{"formula": "trigonal AlCuEuF6", "sg": "P-31c", "xc": "PBE+U", "volume [Å³/atom]": 15}
{"formula": "orthorhombic AlB3N4", "sg": "Imm2", "case": "at 0.5 gigapascals", "xc": "revPBE+D3(BJ)", "calculated band gap [eV]": 2.3}
{"formula": "orthorhombic WTiZr2Si4", "sg": "Pmm2", "xc": "optB88-vdW", "calculated band gap [eV]": 0.0}
{"formula": "rhombohedral AlYS3", "sg": "R-3c", "xc": "PBE", "remark": "without LO-TO splitting", "highest zone-center phonon frequency [cm-1]": 380}
{"formula": "hexagonal Y2SSe2", "sg": "P-6m2", "xc": "rSCAN", "mean electron effective mass [m_e]": 0.82}
{"formula": "ferroelectric NbLiO3", "xc": "HSE06@PBE", "calculated smallest direct gap [eV]": 5.516, "experiment": "smallest direct gap = 3.8 eV (single crystal, optical absorption)"}
{"formula": "β-quartz GeO2", "xc": "PET-OMAD-S+D3(BJ) (machine-learned potential)", "volume [Å³/atom]": 16, "experiment": "GeO2 (P42/mnm): volume = 9.22 Å³/atom (diffraction)"}
{"formula": "Ba2FeTeO6", "sg": "Fm-3m", "xc": "PBEsol", "calculated band gap [eV]": 0.0}
{"formula": "SrBaH4", "sg": "P4/mmm", "xc": "PBE", "formation energy [eV/atom]": -0.5}
{"formula": "triclinic Hf4SO7", "sg": "P1", "case": "-1% axial strain in the [010] direction", "xc": "LDA", "remark": "doubtful", "mean electron effective mass [m_e]": 1.02}
{"formula": "cubic SnMn", "sg": "P2_13", "xc": "rev-vdW-DF2", "density of states within about 0.2 eV of the Fermi level [states/eV per atom]": 0.593, "spin polarisation near the Fermi level [%]": -32.35, "largest spin moment on one atom [μB]": 2.387}
{"formula": "WC-type VN", "sg": "P-6m2", "xc": "BLYP", "remark": "doubtful", "density of states within about 0.2 eV of the Fermi level [states/eV per atom]": 0.169}
{"formula": "rhombohedral Co7Mo3Nb2Ta", "sg": "R3m", "xc": "SevenNet-l3i5 (machine-learned potential)", "elastic constant C44 [GPa]": 59.25, "Poisson's ratio (Hill average)": 0.359, "longitudinal speed of sound in a polycrystal [km/s]": 5.704, "transverse speed of sound in a polycrystal [km/s]": 2.675, "elastic Debye temperature [K]": 379.4}
{"formula": "hexagonal HgCaGeSe3", "sg": "P-6", "xc": "LDA", "hole mass (harmonic mean over directions) [m_e]": 0.771}
{"formula": "tetragonal MnCoNa2O4", "sg": "I-4m2", "xc": "PBEsol", "volume [Å³/atom]": 10}
{"formula": "CdZnTe2", "sg": "R3m", "xc": "MACE-MPA-0 (machine-learned potential)", "volume [Å³/atom]": 33}
{"formula": "monoclinic NbWTaP3", "sg": "Cm", "xc": "vdW-DF-cx", "formation energy [eV/atom]": -0.8}
{"formula": "trigonal LuLaO3", "sg": "P3m1", "xc": "PBE", "remark": "without LO-TO splitting", "highest zone-center phonon frequency [cm-1]": 512}
{"formula": "rhombohedral Al6GaSb7", "sg": "R3m", "xc": "r²SCAN", "remark": "doubtful: it includes the strain energy of another functional's geometry", "formation energy [eV/atom]": -0.2}
{"formula": "monoclinic SnSSe", "sg": "C2/m", "case": "+1% axial strain in the [010] direction", "xc": "PET-OMat-S+D3(BJ) (machine-learned potential)", "energy relative to the unstrained cell [meV/atom]": 0.783, "uniaxial stress, positive in tension [GPa]": 0.982}
{"formula": "monoclinic FeRbTe2", "sg": "C2/c", "case": "under biaxial strain of +0.75% in the (100) plane", "xc": "r²SCAN", "calculated smallest direct gap [eV]": 0.952}
{"formula": "LiBiTeO6", "sg": "Imma", "xc": "r2SCAN+D3(BJ)-ATM", "calculated band gap [eV]": 0.8}
{"formula": "hcp Ag", "sg": "P6_3/mmc", "case": "under biaxial strain of +1.5% in the (11-20) plane", "xc": "r²SCAN", "remark": "doubtful: the k-mesh, or the interpolation on it, may be too coarse", "energy relative to the unstrained cell [meV/atom]": 3.952, "mean in-plane stress, positive in tension [GPa]": 2.109}
{"formula": "monoclinic Bi2PtIn2", "sg": "C2/c", "case": "biaxially strained by +3.6% in the (001) plane, cell otherwise fixed", "xc": "PBEsol", "remark": "doubtful", "density of states within about 0.2 eV of the Fermi level [states/eV per atom]": 0.530}
{"formula": "orthorhombic Nb2HfPb3O9", "sg": "Cmmm", "case": "under biaxial strain of +1% in the (001) plane", "xc": "WC", "density of states within about 0.4 eV of the Fermi level [states/eV per atom]": 0.312, "energy relative to the unstrained cell [meV/atom]": 3.269, "mean in-plane stress, positive in tension [GPa]": 3.692}
{"formula": "hexagonal TiS2", "sg": "P6_3/mmc", "case": "-1.5% axial strain in the [0001] direction", "xc": "GFN1-xTB (tight binding)", "remark": "doubtful: it relaxed to a cell whose proportions differ from the given one's by over 8%", "energy relative to the unstrained cell [meV/atom]": 1.122, "uniaxial stress, positive in tension [GPa]": -1.452}
{"formula": "orthorhombic ZnCdSiO4", "sg": "Pmc2_1", "case": "at 4 gigapascals", "xc": "HSE06@PBE", "calculated smallest direct gap [eV]": 3.179}
{"formula": "WS2", "case": "freestanding sheet, +2% in-plane biaxial strain", "xc": "PBE", "calculated band gap [eV]": 1.4}
{"formula": "orthorhombic ordered Zr0.5Ti0.5VO4", "sg": "Imm2", "xc": "HSE06", "largest spin moment on one atom [μB]": 0.785}
{"formula": "orthorhombic ZnHg2SeTe2", "sg": "Imm2", "xc": "r²SCAN", "remark": "doubtful: it includes the strain energy of another functional's geometry", "formation energy [eV/atom]": -0.3}
{"formula": "2H-NiAgO2", "sg": "P6_3/mmc", "xc": "RPBE", "density of states within about 0.2 eV of the Fermi level [states/eV per atom]": 0.495, "spin polarisation near the Fermi level [%]": 84.38, "largest spin moment on one atom [μB]": 0.785, "experiment": "NiAgO2 (2H hexagonal, charge-ordered sqrt3 x sqrt3 cell, P6322): ordered moment = 1.522 μB (for Ni, 4 K, neutron powder diffraction)"}
{"formula": "4H-SiC", "sg": "P63mc", "xc": "revTPSS", "calculated band gap [eV]": 2.1, "experiment": "band gap = 3.3 eV (4H)"}